In₇GaSe₅S₃ (P3m1)
functional: rVV10
elastic stiffness c44: 7.97 GPa
Hill-averaged Poisson ratio: 0.297

FeCoNi2 (Pmm2), +2.25% shear strain between [001] and [100]
functional: DFT (PBEsol)
DOS within ~0.2 eV of E_F: 0.734 states/eV per atom
spin polarisation near the Fermi level: -56.32 %
highest spin magnetic moment among all atomic sites: 2.731 Bohr magnetons
E_strain: 2.809 meV per atom
shear stress component: 3.758 GPa

Ag₆CdGa (P4/mmm)
functional: DFT (PBEsol)
K_0: 110 GPa

Ge₇S₅Se₂ (C2/m)
functional: DFT (PBEsol)
remark: doubtful
length of lattice vector a: 16.65 Å

MnPt₄Cd₃ (Pmmm)
functional: DFT (PBEsol)
longitudinal sound speed in the polycrystalline material: 4.096 km/s
polycrystalline transverse sound velocity: 1.998 km/s
θ_D from elastic constants: 264.6 K

RbLiCuAs (P2₁/m), (001) in-plane biaxial strain of +2%
functional: TASK
remark: doubtful
hole effective mass (harmonic mean over directions): 0.364 mₑ

Ti₃Se₄ (C2/m), shear strain of +3.6% between the [010] and [001] directions
functional: DFT (PBEsol)
magnetic moment: 0.02 μ_B/atom

Cu₂CdGeTe₄ (I4̄), -4.5% (001) biaxial strain, out-of-plane dimension fixed
functional: DFT (PBEsol)
computed electronic band gap: 0.00 eV

MgCu₂SiSSe₃ (Cm)
functional: HSE06 hybrid DFT
V/N: 21.3 A^3/atom

ZnAlInS₂Te₂ (C2)
functional: DFT (PBEsol)
V/N: 26.7 A^3/atom

NiMo (Pm3̄m)
functional: DFT (PBEsol)
computed electronic band gap: 0.00 eV

Zr4TiZn5 (P4/mmm)
functional: DFT-LDA
remark: doubtful: it includes the strain energy of another functional's geometry
formation energy per atom: -0.27 eV atom⁻¹

Cd₄Mg₆TeS₃Se₆ (Pm)
functional: DFT (PBEsol)
V/N: 26.5 A^3/atom

Al₅InNP₃As₂ (Pm)
functional: DFT (PBEsol)
lowest zone-center optical phonon frequency (negative if imaginary): 58.14 1/cm

BeCaO₂ (I4̄2d)
functional: PET-OMat-S (machine-learned potential)
V/N: 10.4 A^3/atom

Sr₂BiSbO₄BrCl (Pm)
functional: HSE06+BSE
binding energy E_bind of the lowest momentum-direct exciton: 0.758 eV
optical gap (lowest bright exciton): 3.996 eV
n_BSE(589 nm): 2.126

In₃NP₂ (P3m1)
functional: r2SCAN meta-GGA
length of lattice vector a: 3.965 Å
c-axis lattice parameter: 9.776 Å
ρ: 5.246 g/cm³
average nearest-neighbor distance ⟨d_NN⟩: 2.362 Å
shortest In–neighbor distance in the first coordination shell: 2.173 Å
distance from In to its farthest first-shell neighbor: 2.547 Å

SrLaPt2P2 (P-3m1), -1% biaxial strain in the (0001) plane
functional: HSE06 hybrid DFT
computed electronic band gap: 0.00 eV

Mg₃MnO₄ (Pmmm), (010) in-plane biaxial strain of +1.6%
functional: rigid-ion Morse (force field)
V/N: 10.1 A^3/atom

Sn₄Hg₂S₃Te₃ (Pm)
functional: r2SCAN meta-GGA
hole effective mass (harmonic mean over directions): 0.390 mₑ

HfCdGa2 (P4/mmm)
functional: r2SCAN meta-GGA
formation energy per atom: -0.28 eV atom⁻¹

UAsTe (P4/nmm), (001) in-plane biaxial strain of +4.5%
functional: MS0
V/N: 26.1 A^3/atom
measured: unstrained UAsTe (P4/nmm): volume 25.36 Å³/atom (diffraction)

C₃H₆N₁₀O₃ (P1), at 8 gigapascals
functional: r²SCAN+rVV10
computed lowest direct bandgap: 1.607 eV

Co₂Rh₃Al₃ (P4/mmm)
functional: SOGGA
remark: doubtful: it includes the strain energy of another functional's geometry
formation energy per atom: -0.58 eV atom⁻¹